DFT results

Compound & Symmetry & Case & Method & Remark & Result & measured \\
\hline
trigonal NbW$_3$AlN$_5$ & P3m1 & - & MACE-MPA-0 (machine-learned potential) & - & energy of formation -0.5 eV per atom & - \\
Al3NAs2 & I-4m2 & - & SevenNet-l3i5 (machine-learned potential) & doubtful: it relaxed to a cell whose proportions differ from the given one's by over 8% & bulk modulus 82 GPa & - \\
orthorhombic InAl$_2$P$_3$ & Cmc2$_1$ & -0.75% equibiaxial strain in (001) & GFN1-xTB (tight binding) & - & volume 23 Å³ per atom & - \\
rutile SnO2 & P42/mnm & - & AM05 & - & bulk modulus 180 GPa & bulk modulus = 212.3 GPa (rutile) \\
B1 zinc(II) oxide & - & - & HSE & - & calculated band gap 2.7 eV & ZnO (phase not stated): band gap = 3.37 eV (direct, bulk, approximate) \\
orthorhombic B3 Mn1 Ni1 O7 & Cmme & - & r²SCAN & - & net moment 0.5 μB per atom & - \\
rock-salt GaN & Fm-3m & - & GGA-PBE & - & density 7.152 g/cm³; mean distance to the nearest neighbour 2.134 Å; lattice constant a 4.268 Å; shortest distance from Ga to another atom 2.134 Å & GaN (P63mc): density = 6.095 g/cm³ \\
rhombohedral AlB$_4$N$_4$P & R3m & +1.5% equibiaxial strain in (0001) & LDA & - & density of states within about 0.2 eV of the Fermi level 0.029 states/eV per atom & - \\
BaSrHf2O6 & P4/mmm, No. 123 & +1.6% biaxial strain in the (110) plane & GGA-PBEsol & - & volume 14 Å³ per atom & - \\
rhombohedral Ti$_4$NbN$_5$ & R-3m & +1.5% uniaxial strain parallel to [11-20] & PET-MAD-S 1.6 (machine-learned potential) & - & energy relative to the unstrained cell 1.953 meV/atom; uniaxial stress, positive in tension 4.361 GPa & - \\
Ga2Se2Te & R3m & - & r2SCAN+rVV10 & - & density of states within about 0.2 eV of the Fermi level 0.265 states/eV per atom & - \\
cubic CuCd & Pm-3m & constrained to the CuZn lattice & AM05 & without LO-TO splitting & top optical phonon 269 cm⁻¹ & - \\
MgCd2MnS4 & Pm & +1.8% shear strain between [100] and [001] & GGA-PBE & - & largest spin moment on one atom 4.122 μB & - \\
hexagonal tungsten disulphide & P6$_3$/mmc & +2.4% equibiaxial strain in (0001) & GW (G0W0 from PBE) & - & calculated band gap 1.2 eV & unstrained WS2 (2H, P63/mmc): band gap = 1.35 eV \\
monoclinic scandium pyrosilicate & P2$_1$/m & - & GGA-PBEsol & - & static permittivity 14 & - \\
tetragonal Zn$_3$PbSn$_2$P$_6$ & P-4m2 & -1.2% equibiaxial strain in (100) & SevenNet-l3i5 (machine-learned potential) & - & volume 24 Å³ per atom & - \\